Computed values

CdI2-type ZrTe₂ / r2SCAN+D4 / mean atomic volume 31.5 Å^3/atom
ScRh₂Be₃ intermetallic (P6/mmm) / r2SCAN / mean atomic volume 12.8 Å^3/atom
rhodium aluminum silicide Rh₂Al₂Si (P-3m1) / r2SCAN / mean atomic volume 14.8 Å^3/atom
YNiAl (P-62m) / r2SCAN / mean atomic volume 18.1 Å^3/atom
mercury tin sulfide Hg₂Sn₃S₈ (C2/m) / r2SCAN+rVV10 / mean atomic volume 23.1 Å^3/atom
Li₅Ga₄ intermetallic (P-3m1) / r2SCAN / mean atomic volume 14.8 Å^3/atom
MgAg₄ intermetallic (I4/m) / r2SCAN / mean atomic volume 17.4 Å^3/atom
Na₅Sn intermetallic (F-43m) / r2SCAN / mean atomic volume 29.9 Å^3/atom
BaPdB₂O₅ (C2) / r2SCAN / mean atomic volume 13.8 Å^3/atom
calcium molybdenum nitride Ca₂Mo₃N₇ (P-42₁m) / r2SCAN / mean atomic volume 15.3 Å^3/atom
barium mercury zinc sulfide Ba₂HgZnS₄ (P2₁) / r2SCAN / mean atomic volume 26.4 Å^3/atom
calcium lutetium silver sulfide CaLuAgS₃ (C2/m) / PBEsol / mean atomic volume 20.6 Å^3/atom
nickel selenide NiSe (R3m) / r2SCAN+rVV10 / mean atomic volume 15.7 Å^3/atom [observed: NiSe (P63/mmc): volume = 15.55 Å³/atom (diffraction)]
antiperovskite Ca₃BiN (Pm-3m) / r2SCAN / mean atomic volume 23.3 Å^3/atom [observed: volume = 23.36 Å³/atom (diffraction)]
neptunium chloride NpCl₄ (I4₁/amd) / r2SCAN+rVV10 / mean atomic volume 25.6 Å^3/atom [observed: volume = 25.38 Å³/atom (diffraction)]
Ba₂La₃P₃H₄ (I4/mmm) / r2SCAN / mean atomic volume 23.9 Å^3/atom
InGeI₄F₂ (P3) / r2SCAN+rVV10 / mean atomic volume 33.0 Å^3/atom
Os2Ge3 (Pbcn) / r2SCAN+rVV10 / mean atomic volume 15.3 Å^3/atom [observed: volume = 14.96 Å³/atom (diffraction)]
Ca₅P₃H (P6₃/mcm) / HSE06 / mean atomic volume 21.5 Å^3/atom
Sc₅Mo₄Ru₆ intermetallic (I4/mmm) / PBEsol / mean atomic volume 15.6 Å^3/atom
hafnium zinc nitride Hf₂ZnN (Cmcm) / r2SCAN / mean atomic volume 15.0 Å^3/atom
NdY2O3Br3 (P4/nmm) / r2SCAN / mean atomic volume 21.6 Å^3/atom
calcium tantalum nitride CaTaN₂ (P6₃/mmc) / r2SCAN / mean atomic volume 12.0 Å^3/atom
lead zinc tin sulfide PbZn₁₉Sn₂S₁₉ (P3m1) / r2SCAN / mean atomic volume 20.6 Å^3/atom
TlF (P-421m) / r2SCAN+rVV10 / mean atomic volume 20.4 Å^3/atom [observed: TlF (Pma2): volume = 20.52 Å³/atom (diffraction)]
Dy₂Rh₂CdBi₂ intermetallic (P-4m2) / PBEsol / mean atomic volume 22.0 Å^3/atom
MgMn₂Bi₂ intermetallic (P-3m1) / r2SCAN+rVV10 / mean atomic volume 25.6 Å^3/atom
V₆RhGa intermetallic (Pm-3) / r2SCAN / mean atomic volume 13.4 Å^3/atom
LiNbMoO6 (Pc) / r2SCAN / mean atomic volume 11.4 Å^3/atom
CsNbB₂O₆ (Pmn2₁) / r2SCAN+rVV10 / mean atomic volume 14.5 Å^3/atom [observed: volume = 14.58 Å³/atom (diffraction)]
thorium manganese germanide ThMn₂Ge₂ (I4/mmm) / r2SCAN / mean atomic volume 18.9 Å^3/atom
NaCaBO₃ (C2/c) / r2SCAN / mean atomic volume 12.2 Å^3/atom